Simulation summary

WC gives YSc2AlN4 (space group Fmmm, orthorhombic) (remark: doubtful: it includes the strain energy of another functional's geometry) an energy relative to the Pmm2 ordering of 1.785 meV atom⁻¹.
rev-vdW-DF2 gives cubic boron arsenide a G_VRH of 124.2 GPa, an E_Hill of 284.6 GPa, an elastic modulus C11 of 266.6 GPa, an elastic modulus C12 of 67.82 GPa and an elastic modulus C44 of 144.1 GPa. In the lab, it shows a shear modulus of 128 GPa (cubic), a Young's modulus of 388 GPa (cubic, single crystal), a C11 of 285 GPa (cubic, single crystal, 298 K), a C12 of 76 GPa (single crystal, 295 K, picosecond interferometry) and a C44 of 149 GPa (cubic, single crystal, 298 K).
GGA-PBEsol predicts that Fe4STe3 (space group Pmm2, orthorhombic) has a V/N of 20.1 A^3/atom.
GGA-PBEsol gives pyrite-type palladium disulfide (space group Pa-3, cubic) (remark: doubtful: the cell is unstable against strain in DFT) a bulk modulus B of 115 GPa.
SCAN predicts that Li2BiSbO6 (space group P4/m, tetragonal) (under an applied pressure of 12 GPa) has a calculated VBM–CBM gap of 0.62 eV.
LDA gives SnZn3O4 (space group Cm) a calculated minimum direct band gap of 1.494 eV.
GGA-PBE predicts that CaFCl (space group P6_3/mmc, hexagonal) (+1.5% uniaxial deformation along [1-100]) has a me* of 0.56 m0.
GFN1-xTB (tight binding) gives CSi5 (space group P3m1) a V/N of 18.3 A^3/atom.